- CaGaSn [#194], V_Ga^{0}, 36-atom cell, chemical potentials of the pure elements: DFT (r2SCAN) defect formation energy 0.9 eV
- (0001)-oriented Sr3RhN3 surface [#176], slab thickness = 5.3 Å: hybrid DFT (HSE06) (remark: doubtful) calculated band-gap energy 0.3 eV
- ScCu2O4 [#15], Y_Sc, 1 out of 4: DFT (PBEsol) (remark: doubtful: it relaxed to a cell whose proportions differ from the given one's by over 8%) DOS near EF (about ±0.4 eV) 0.406 states/eV per atom, spin polarisation in the vicinity of the Fermi level 26.87 %, net spin magnetisation per cell 3.28 μB, largest local magnetic moment (spin contribution) 0.243 μB
- Mg6Pd2Zn [#164]: PET-OMAD-S (machine-learned potential) bulk modulus K 63 GPa
- (0 1 0)-oriented Sr2Cu surface [#62], slab thickness = 6.4 Å: r2SCAN+SOC workfunction 2.7 eV
- Mg3Y2Au4, (10-10) film, about 8 Å thick (on the ordered crystal's own axes), with Ag for the outermost Au: rMGGAC (remark: doubtful) DOS near EF (about ±0.2 eV) 0.520 states/eV per atom
- Co2Al3 [I4/mmm]: DFT (LDA) DOS near EF (about ±0.4 eV) 0.487 states/eV per atom, spin polarisation in the vicinity of the Fermi level -0.87 %, largest local magnetic moment (spin contribution) 0.502 μB
- ZrGeO4 [#88], Mn_Ge, 12.5% Mn substitution: DFT (r2SCAN) net spin magnetisation per cell 3 μB, largest local magnetic moment (spin contribution) 2.494 μB
- Pd2Si [P-62m], Re substituting for Si (site 2 of 2), 16.7% Re: hybrid DFT (HSE06) DOS near EF (about ±0.4 eV) 0.268 states/eV per atom
- ordered AgTe0.5S0.5 [#7], V_Ag^{0} (next to 3 Ag, 1 S and 2 Te), 32-atom cell, chemical potentials of the pure elements: DFT (PBEsol) defect formation energy 0.3 eV
- Ni2B [#225]: hybrid DFT (HSE06) DOS near EF (about ±0.2 eV) 0.232 states/eV per atom, ⟨vF⟩ 7.975 10⁵ m/s
- (1 0 0)-oriented Hf4RuRh3 surface [#139], slab thickness = 9.0 Å: DFT (PBEsol) workfunction 4.2 eV
- γ-InSe [R3m], Pt substituting for In (site 2 of 2), 1 in 14: r2SCAN+rVV10 net spin magnetisation per cell 1 μB, largest local magnetic moment (spin contribution) 0.363 μB
- Rb2FeI4 [P21], Br substituting for I (site 1 of 4), 1 in 16: DFT (r2SCAN) a-axis lattice constant 7.831 Å, b 8.233 Å, c 10.22 Å, ⟨dNN⟩ at the dopant site 2.441 Å, change in average atomic volume -1.229 %
- L10 NiPt, vanadium at the nickel position, 1 out of 16: DFT (r2SCAN) (remark: doubtful) DOS near EF (about ±0.4 eV) 1.020 states/eV per atom, spin polarisation in the vicinity of the Fermi level -58.83 %, net spin magnetisation per cell 17.48 μB, largest local magnetic moment (spin contribution) 1.143 μB
- Pd5CuSn2 [Pbam], neutral Sn-on-Pd antisite (site 2 of 3), 32-atom cell: DFT (r2SCAN) mean outward relaxation of the nearest neighbours around the defect 0.037 Å, greatest distance moved by any host atom 0.293 Å
- MgZn5S4Se2 [#8], Se_Zn^{0} (site 5 of 5), 24-atom cell, chemical potentials of the pure elements: BEEF-vdW (remark: doubtful: it includes the strain energy of another functional's geometry) defect formation energy 4.0 eV
- (0 0 1)-oriented Sc2MoO6 surface [#136], slab thickness = 13.9 Å: SCAN+rVV10 (remark: doubtful: it includes the strain energy of another functional's geometry) surface energy σ 1.6 J m⁻²
- Zn4As2Se [Cmcm], Ge substituting for As (6-fold site), 1 in 8: r2SCAN+rVV10+SOC (remark: doubtful: it includes the strain energy of another functional's geometry) ΔE_sub 1.4 eV
- (1 1 0)-oriented TiMnIrSn surface [#216], slab thickness = 8.7 Å: hybrid DFT (HSE06) (remark: doubtful) largest local magnetic moment (spin contribution) 4.322 μB
- (0 1 0)-oriented WRhPt surface [#44], slab thickness = 9.7 Å: BLYP workfunction 4.2 eV
- Pt5Pd4 [#71]: PET-MAD-S 1.6 (machine-learned potential) atomic volume 15 A^3/atom
- (1 0 0)-oriented ordered Mg0.5Zn0.5Te surface [#33], slab thickness = 11.4 Å: DFT (PBEsol) ionisation energy 5.5 eV
- Sr2Pd4ZnSi3 [#115]: HSE03 bulk modulus K 97 GPa
- RhAg7 [Fm-3m]: r2SCAN+SOC formation energy 0.1 eV/atom
- (11-20)-oriented YRhAl4Ge2 surface [#166], slab thickness = 8.2 Å: DFT (PBEsol) workfunction 4.1 eV
- Ta2Pd9Ga [#123], V_Pd^{0} (site 4 of 4), 24-site supercell: DFT (r2SCAN) mean outward relaxation of the nearest neighbours around the defect -0.051 Å, greatest distance moved by any host atom 0.135 Å
- Nb4Co4Si3Ge [#215]: DFT (PBEsol) (remark: doubtful) mean high-frequency relative permittivity 22.71, directionally averaged long-wavelength refractive index 4.766
- Sc3GaAl2P6 [C222]: DFT (r2SCAN) formation energy -0.8 eV/atom
- NdSbTe [#129]: hybrid DFT (HSE06) DOS near EF (about ±0.2 eV) 0.069 states/eV per atom, spin polarisation in the vicinity of the Fermi level -11.08 %, largest local magnetic moment (spin contribution) 2.865 μB; vs experiment: ordered moment 1.7 μB (for Nd, 1.8 K, neutron powder diffraction)
- Cr4Fe [#12]: DFT (LDA) DOS near EF (about ±0.2 eV) 1.034 states/eV per atom, spin polarisation in the vicinity of the Fermi level 9.55 %, largest local magnetic moment (spin contribution) 1.357 μB
- K2MnGeF6 [#148]: PBEsol+U CBM effective mass 0.96 m_e